Computed values

Q: What does PET-OMAD-S (machine-learned potential) give for NbTaO5 [P2_1/m, monoclinic] (at 16 GPa)?
A: The mean atomic volume is 12.9 Å³ per atom.

Task: estimate the GW (G₀W₀@PBE) result for layered perovskite TiSr2O4.
Answer: theoretical minimum direct energy gap 3.955 eV

Q: What does DFT-PBE give for B1 YS (at 2 GPa)?
A: The theoretical band gap Eg is 0.00 eV.
Experimentally, YS (Fm-3m) at ambient pressure has a band gap of 0 eV (a metal, no gap).

Q: What does DFT-PBEsol give for SrKCO3F [P-6m2, hexagonal] (+1% biaxial strain in the (0001) plane)?
A: The effective mass of electrons is 0.59 mₑ.

Q: What does DFT-r2SCAN give for Ni2PdRuGe4 [Pm, monoclinic] (-2.25% biaxial strain in the (001) plane)?
A: The mean density of states in a window of roughly ±0.2 eV centred on EF is 0.296 states/eV per atom, the total energy per atom referenced to zero strain is 11.37 meV/atom and the average of the two in-plane principal stresses (tension taken as positive) is -5.691 GPa.

Task: estimate the DFT-PBE result for Nb2O5 [Cmmm, orthorhombic] (+2.4% uniaxial strain along [100]).
Answer: theoretical band gap Eg 1.47 eV
Experimentally, unstrained Nb2O5 (phase not stated) has a band gap of 3.49 eV (approximate).

Q: What does DFT (LDA) give for NiCoMn2 [Pmmm, orthorhombic] (remark: not the ground state)?
A: The magnetic moment is 0.00 μ_B/atom.

Task: estimate the DFT-r2SCAN result for SnSiO4 [R-3m, rhombohedral] (at 4 GPa) (remark: doubtful).
Answer: hole effective mass mh* harmonically averaged over directions 3.771 mₑ

Task: estimate the TPSS result for Zr3Si3N8 [R3].
Answer: theoretical band gap Eg 2.50 eV

Task: estimate the SevenNet-l3i5 (machine-learned potential) result for CoFe3 [Cmmm, orthorhombic] (-3% uniaxial strain along [010]).
Answer: mean atomic volume 11.2 Å³ per atom

Q: What does DFT-r2SCAN give for rock salt SnTe [Fm-3m, cubic] (at 1.5 GPa)?
A: The unit cell dimension a is 6.304 angstrom, the ρ is 6.532 g/cm³, the mean nearest-neighbour distance is 3.152 angstrom, the shortest Sn nearest-neighbour distance is 3.152 angstrom, the maximum distance from Sn to its first-shell neighbors is 3.152 angstrom and the relative change in volume ΔV/V0 is -3.137 %.
When SnTe (Fm-3m) at ambient pressure is measured, a = 6.317 Å (X-ray diffraction) and the density is 6.5 g/cm³.

Q: What does DFT-HSE06 give for PbTiBr6 [P312]?
A: The theoretical band gap Eg is 2.35 eV.